- In2Au5Ag (space group I4/mmm): PET-MAD-S 1.6 (machine-learned potential) (remark: without LO-TO splitting) top optical phonon 144 cm-1
- Sn2Si2CGe3 (space group Amm2): PBEsol (remark: without LO-TO splitting) top optical phonon 507 cm-1
- MgAu2SiSe4 (space group I-42m): BEEF-vdW (remark: without LO-TO splitting) top optical phonon 372 cm-1
- W4Ag (space group I4/mmm): EAM (force field) (remark: doubtful: it relaxed to a cell whose proportions differ from the given one's by over 8%; without LO-TO splitting) top optical phonon 199 cm-1
- GaPO2Se2 (space group P1): PBEsol (remark: without LO-TO splitting) top optical phonon 985 cm-1
- Li2AlInSe4 (space group I-4): HSE06 (remark: without LO-TO splitting) top optical phonon 362 cm-1
- AuPtAg10 (space group Fmmm): MACE-MPA-0 (machine-learned potential) (remark: without LO-TO splitting) top optical phonon 151 cm-1
- Cd2Pb2SSe3 (space group Pm): rev-vdW-DF2 (remark: without LO-TO splitting) top optical phonon 181 cm-1
- PdGe (palladium monogermanide) (space group P2_13), at 5 GPa: PBEsol (remark: without LO-TO splitting) top optical phonon 199 cm-1
- Cu3PSe4 (copper selenophosphate) (space group P-43m): r2SCAN (remark: without LO-TO splitting) top optical phonon 316 cm-1
- PdRuSc2 (space group P4/mmm): HSE06 (remark: without LO-TO splitting) top optical phonon 337 cm-1
- Mo3WSe8 (space group P-6m2): r²SCAN+D3(BJ) (remark: without LO-TO splitting) top optical phonon 357 cm-1
- Mg2Mn5STe6 (space group R3m), on the lattice of Mg2Zn5STe6: PET-OMat-S (machine-learned potential) (remark: without LO-TO splitting) top optical phonon 359 cm-1
- Ag6S2Se (space group I4/mmm): PBEsol+U (remark: without LO-TO splitting) top optical phonon 226 cm-1
- Pb2C (space group I-4m2): PBEsol (remark: without LO-TO splitting) top optical phonon 514 cm-1
- Nb4AsP3 (space group Pmm2), -4.5% biaxial strain in the (001) plane, other dimensions held: r2SCAN (remark: without LO-TO splitting) top optical phonon 427 cm-1
- CsRb2ScP2O8 (space group P-3m1): HSE06 (remark: without LO-TO splitting) top optical phonon 1145 cm-1
- CsLiSeO4 (space group F-43m): SevenNet-l3i5 (machine-learned potential) (remark: without LO-TO splitting) top optical phonon 862 cm-1
- AlGa2AgLa (space group I-4m2): PBEsol (remark: without LO-TO splitting) top optical phonon 263 cm-1
- IrAgCs2Cl6 (space group P-3m1): PET-OMAD-S (machine-learned potential) (remark: without LO-TO splitting) top optical phonon 314 cm-1
- CdK3H5 (space group I4/mcm): MACE-MPA-0 (machine-learned potential) (remark: without LO-TO splitting) top optical phonon 1469 cm-1
- 1T-PtS2 (space group P-3m1), -3% biaxial strain in the (10-10) plane: GFN1-xTB (tight binding) (remark: without LO-TO splitting) top optical phonon 321 cm-1; vs lab value: PtS2 (P-3m1): highest zone-centre phonon 343 cm⁻¹ (film, Raman)
- Ni2ZrMg (space group Fm-3m): PBEsol (remark: without LO-TO splitting) top optical phonon 301 cm-1
- RuIrLa4Ca4 (space group I4/mmm), (001) in-plane biaxial strain of -1%: PBEsol (remark: without LO-TO splitting) top optical phonon 216 cm-1
- Cu2PdNi5 (space group I4/mmm): HSE06 (remark: doubtful; without LO-TO splitting) top optical phonon 274 cm-1
- AlLaB2O6 (space group R-3): SevenNet-0 (machine-learned potential) (remark: without LO-TO splitting) top optical phonon 1221 cm-1
- Rh2TaB4 (space group Immm), ε_[001] = -0.75%, uniaxial: r2SCAN (remark: without LO-TO splitting) top optical phonon 760 cm-1
- D03 WTa3: LDA (remark: without LO-TO splitting) top optical phonon 187 cm-1
- Sr3BaSbBr5 (space group Imm2), (010) in-plane biaxial strain of -0.8%: r2SCAN (remark: without LO-TO splitting) top optical phonon 153 cm-1
- Ag2SrSiSTe3 (space group Cm): MACE-MPA-0 (machine-learned potential) (remark: without LO-TO splitting) top optical phonon 437 cm-1
- Hg5Se3Te2 (space group R3m): Stillinger-Weber (force field) (remark: without LO-TO splitting) top optical phonon 209 cm-1
- Pd3Ti (space group I4/mmm): PET-OMat-S (machine-learned potential) (remark: without LO-TO splitting) top optical phonon 194 cm-1